Simulation summary

r2SCAN gives Cu2RuO5 (space group P21/c) (remark: the magnetic order is undecided) a net magnetization of 0.00 μB/atom.

r2SCAN gives Li25PdTe13 (space group Pmmm, No. 47) a highest magnetic moment on any atom of 0.47 Bohr magnetons, a saturation magnetization of 0.00 T and a magnetic energy difference ΔE = E_other − EFM (lowest-energy other order) of -1 meV per magnetic atom.

r2SCAN predicts that Ga6PdRu5 (space group Immm, No. 71) has a net magnetization of 0.00 μB/atom.

r2SCAN gives the (100) surface of Ta2IrSi (space group P42/n) a surface energy γ of 2.25 J m⁻².

r²SCAN+rVV10 predicts that GeWO5 (space group P4/n) has a net magnetization of 0.00 μB/atom.

r2SCAN gives BFeMn (space group C2/c, No. 15) a volume of 9.4 Å^3/atom.

r²SCAN+rVV10 predicts that Be3Bi2P4 (space group P1, No. 1) has a volume of 20.1 Å^3/atom.

HSE06 gives Ca2ZrS4 (space group Pbam) a calculated direct gap Eg^dir of 2.12 eV.

r²SCAN+rVV10 predicts that TiMoCo2Ge2 (space group P-4m2) has a volume of 14.4 Å^3/atom.

r2SCAN predicts that Co3Cr5P4 (space group Pm, No. 6) has a net magnetization of 0.00 μB/atom.

r2SCAN predicts that the BiF6KTl(3 1 1) surface (space group Pc, No. 7) has a surface energy γ of 0.29 J m⁻².

r2SCAN predicts that GeSi (space group P3112, No. 151) (ISPIN = 1) has a calculated direct gap Eg^dir of 1.98 eV.

r2SCAN predicts that As2C2Ca (space group Pm, No. 6) has a volume of 17.7 Å^3/atom.

derived from AFQMC on cohesion (with the RPA's size correction) predicts that kesterite Cu2ZnGeS4 (space group I-4) has a correlation energy contribution to cohesion of 1.75 eV atom⁻¹.

HSE06 predicts that TiVCl4 (space group P2/c) has a calculated VBM–CBM gap of 2.42 eV.

r²SCAN+U gives CrVO4 (space group Cc) a volume of 10.0 Å^3/atom. In the lab, CrVO4 (Cmcm) shows a volume of 11.38 Å³/atom (diffraction).